How well do first-principles methods describe CuPS3 (P42/mnm)?

Band gap: calculated: an optimally tuned hybrid with spin-orbit coupling 2.47 eV; PBEsol+U 1.31 eV; DD-RSH-CAM 2.72 eV; r2SCAN+D4 1.38 eV; N12-SX 2.39 eV; LDA 1.01 eV; WC 1.16 eV; TASK 1.70 eV; DD-r2SCANH 2.43 eV; r2SCAN+rVV10 1.35 eV; HSE06 2.24 eV; r²SCAN 1.41 eV; PBEsol 1.15 eV; GAM 1.52 eV | expt.: 2.2 eV (298 K, UV-vis diffuse reflectance)
Lattice constant a: calculated: r²SCAN 5.318 Å; PBEsol 5.251 Å; HSE06 5.429 Å | expt.: 5.256 Å (X-ray diffraction)
Lattice constant c: calculated: r²SCAN 14.9 Å; HSE06 14.85 Å; PBEsol 14.8 Å | expt.: 15.066 Å (X-ray diffraction)